Simulation summary

r2SCAN predicts that kagome-staircase V₂Ni₃O₈ has a site-resolved spin magnetic moment of Ni of 1.61 Bohr magnetons. In the lab, V2Ni3O8 (Cmce) shows an ordered moment of 2.4 μB (single crystal, for Ni, 0.1 K, single-crystal neutron diffraction).

PBEsol predicts that Rh₂Si (Pnma) has a heat of formation of -0.77 eV/atom.

RPBE predicts that rock-salt NaF (Fm-3m) (remark: of the electrons alone, at long wavelengths) has a refraction index of 1.35 and a birefringence magnitude of 0.000. Experiment gives it a refractive index of 1.3 (transparent region).

LDA gives MoBr3 (Pmmn) a heat of formation of -0.53 eV/atom. Experiment gives MoBr3 (phase not stated) a formation enthalpy of -284 kJ/mol (298 K).

r2SCAN gives Cs₂Ba₃P₄O₁₄ (P2₁2₁2₁) a heat of formation of -2.85 eV/atom.

GLLB-SC predicts that Na2Ga2GeS6 (Fdd2) (on the r2SCAN structure) has a computed Eg of 4.76 eV. As measured, Na2Ga2GeS6 (Fdd2) has a band gap of 3.1 eV (orthorhombic).

PBEsol gives hP12-WB₂ (P6₃/mmc) a length of lattice vector a of 3.000 Å and a c lattice constant of 13.947 Å. As measured, WB2 (P63/mmc) has a = 2.983, c = 13.879 Å (X-ray diffraction).

r2SCAN predicts that Sn₃ZnCs₂Se₈ (P2₁2₁2₁) has a heat of formation of -0.81 eV/atom.

optB86b-vdW predicts that sphalerite (ZnS) has a volume of 19.7 A^3/atom. As measured, it has a volume of 19.78 Å³/atom (diffraction).

vdW-DF2 gives rock-salt BaSe a K0 of 34 GPa. In experiments on it, the bulk modulus is 41.5 GPa.

LDA gives PtCaO₃ (Cmcm) an elastic tensor component C33 of 352 GPa, an elastic tensor component C44 of 73.8 GPa and an elastic tensor component C66 of 96.8 GPa.

r2SCAN, at 300 K with vibrations predicts that AlGdO₃ perovskite (Pnma) has a volume of 10.5 A^3/atom. Measurements on AlGdO3 (Pnma) find a volume of 10.38 Å³/atom (295 K, diffraction).

r2SCAN gives Gd₅Si₃ (P6₃/mcm) a length of lattice vector a of 8.612 Å and a c lattice constant of 6.374 Å. In the lab, Gd5Si3 (P63/mcm) shows a = 8.51, c = 6.39 Å (Mn5Si3 type).

vdW-DF-cx predicts that CuCa₂O₃ (Immm) has a K0 of 121 GPa.

r2SCANh gives NbGdBa₂O₆ (I4/m) a heat of formation of -3.36 eV/atom.

BLYP predicts that LiOH (P4/nmm) has a length of lattice vector a of 3.584 Å and a c lattice constant of 4.992 Å. As measured, LiOH (P4/nmm) has a = 3.553, c = 4.348 Å.

optB86b-vdW predicts that rock-salt EuS has a length of lattice vector a of 5.787 Å. Experimentally, it has a = 5.97 Å (NaCl type, 298 K).

r2SCAN+D3 gives TiCoSn (F-43m) a site-resolved spin magnetic moment of Ti of 0.24 Bohr magnetons and a site-resolved spin magnetic moment of Co of 1.11 Bohr magnetons.

BEEF-vdW gives monazite NdPO₄ a length of lattice vector a of 6.473 Å, a unit cell dimension b of 7.058 Å, a c lattice constant of 8.229 Å and an interaxial angle β of 125.90 deg. Experiment gives it b = 6.956 Å (powder X-ray diffraction, on the paper's own axes).

r2SCAN+D4 predicts that VAlTe₂O₈ (P2₁/c) has a length of lattice vector a of 7.893 Å, a unit cell dimension b of 4.806 Å, a c lattice constant of 17.588 Å and an interaxial angle β of 113.14 deg. In the lab, VAlTe2O8 (P21/c) shows a = 7.935 Å (298 K, X-ray diffraction, on the paper's own axes).

HSE06+D3 gives K3Cr2P3S12 (P21/c) (remark: it relaxed far from the starting structure) a length of lattice vector a of 9.530 Å, a unit cell dimension b of 11.683 Å, a c lattice constant of 19.105 Å and an interaxial angle β of 113.39 deg.

r2SCAN predicts that KEuSiS4 (P21) has a volume of 25.9 A^3/atom. In the lab, it shows a volume of 24.64 Å³/atom (170 K, diffraction).

PBE0 predicts that scacchite (MnCl2) (R-3m) has a volume of 26.4 A^3/atom.

HSE06+D3 gives cubic perovskite SnBaO₃ a computed Eg of 2.96 eV. Measurements on it find a band gap of 3.0 eV (cubic perovskite, indirect, approximate).